According to HSE, K2BaSnI6 [R3] (at 1 GPa) has a volume of 46.5 Å³ per atom.
According to r²SCAN, MnFe3PtNi3 [Imm2] (-1% biaxial strain in the (001) plane) has a volume of 12.1 Å³ per atom.
According to EAM (force field), hexagonal TiAuAl intermetallic [No. 194] (-1.5% biaxial strain in the (10-10) plane) has a volume of 17.6 Å³ per atom.
At the SevenNet-0 (machine-learned potential) level, orthorhombic Ba2RhPdSn4 intermetallic [No. 38] (+1.5% biaxial strain in the (100) plane) shows a volume of 28.1 Å³ per atom.
According to r2SCANh, trigonal SiGe [No. 156] has a volume of 21.2 Å³ per atom.
At the r²SCAN level, monoclinic Na3Mn2BiO6 (sodium manganese bismuth oxide) [No. 5] shows a volume of 12.2 Å³ per atom.
According to GGA-PBEsol, Ta2PdPtGe2 [Pmc21] has a volume of 15.6 Å³ per atom.
At the GGA-PBEsol level, orthorhombic Mg2Zn3S5 (magnesium zinc sulfide) [No. 44] shows a volume of 20.5 Å³ per atom.
In experiments on unstrained ZrO2 (P21/c), the volume is 11.73 Å³/atom (298 K, diffraction). According to r²SCAN, orthorhombic-I zirconium oxide (+1.6% biaxial strain in the (001) plane) has a volume of 11.6 Å³ per atom.
As measured, unstrained CdTe (F-43m) has a volume of 34.01 Å³/atom (diffraction). At the HSE level, rock salt cadmium telluride (-0.75% biaxial strain in the (110) plane) shows a volume of 27.8 Å³ per atom.
According to r2SCAN+D3(BJ), trigonal TaPt2S2Se4 [No. 156] (+1% uniaxial strain along [11-20]) has a volume of 21.3 Å³ per atom.
At the HSE level, Ca2Zn4AlGa3 [C222] shows a volume of 19.4 Å³ per atom.